Computed values

Al6P5As in Cm, no. 8 by MACE-MPA-0 (machine-learned potential) → Hill-averaged shear modulus GH 30.41 GPa, modulus of elasticity (Hill average) 80.65 GPa
LiH in P63/mmc, no. 194 by PET-OMAD-S (machine-learned potential) → Hill-averaged shear modulus GH 14.49 GPa, modulus of elasticity (Hill average) 37.20 GPa, Poisson's ratio (Voigt–Reuss–Hill average) 0.283 [experiment: LiH (Fm-3m): shear modulus = 36.5 GPa (polycrystal, 298 K, 7Li isotope, Voigt average of single-crystal constants, ultrasound), Young's modulus = 76 GPa (polycrystal, 298 K, 7Li isotope, ultrasound), Poisson's ratio = 0.089 (powder, ultrasonic pulse-echo)]
gamma-CuI by PET-OMat-S (machine-learned potential) → Hill-averaged shear modulus GH 11.96 GPa, modulus of elasticity (Hill average) 32.67 GPa, elastic modulus C11 48.80 GPa, elastic modulus C12 36.47 GPa, elastic modulus C44 18.60 GPa, Poisson's ratio (Voigt–Reuss–Hill average) 0.366 [experiment: C11 = 45.1 GPa (sphalerite), C12 = 30.7 GPa (sphalerite), C44 = 18.2 GPa (sphalerite)]
CdI2-type MgI2 in P-3m1 by PBE+D3(BJ) → Hill-averaged shear modulus GH 10.64 GPa, modulus of elasticity (Hill average) 26.61 GPa, elastic modulus C11 49.41 GPa, elastic modulus C12 13.76 GPa, elastic modulus C13 6.37 GPa
PbGeO3 in R3c, no. 161 by SevenNet-l3i5 (machine-learned potential) → Hill-averaged shear modulus GH 59.95 GPa, modulus of elasticity (Hill average) 156.3 GPa, elastic modulus C11 257.8 GPa, elastic modulus C12 103.0 GPa, elastic modulus C13 55.23 GPa, elastic modulus C33 256.6 GPa
zinc-blende GaAs by r2SCAN+D4 → Hill-averaged shear modulus GH 47.19 GPa, modulus of elasticity (Hill average) 117.1 GPa, elastic modulus C11 119.3 GPa, elastic modulus C12 53.26 GPa, elastic modulus C44 59.97 GPa [experiment: shear modulus = 47 GPa (polycrystal, 298 K), Young's modulus = 116 GPa, C11 = 119 GPa (cubic, 298 K), C12 = 53.7 GPa (cubic, single crystal), C44 = 59 GPa (zincblende)]
zinc-blende ZnSe in F-43m by PBE+U → Hill-averaged shear modulus GH 27.96 GPa, modulus of elasticity (Hill average) 72.11 GPa, elastic modulus C11 101.5 GPa, elastic modulus C12 25.44 GPa, elastic modulus C13 45.17 GPa, elastic modulus C33 80.07 GPa [experiment: shear modulus = 28.5 GPa (polycrystal), Young's modulus = 67 GPa (polycrystal, standard CVD), C11 = 80.96 GPa (cubic, single crystal, 298 K), C12 = 50.6 GPa (zinc blende)]
ordered HgS0.5Se0.5 in Cm, no. 8 by Stillinger-Weber (force field) → Hill-averaged shear modulus GH 21.29 GPa, modulus of elasticity (Hill average) 57.06 GPa, Γ-point frequency of the computational cell's topmost phonon branch 337.8 cm⁻¹, Poisson's ratio (Voigt–Reuss–Hill average) 0.340, longitudinal sound velocity vl (polycrystalline) 3.312 km s⁻¹, shear sound speed (polycrystalline) 1.631 km s⁻¹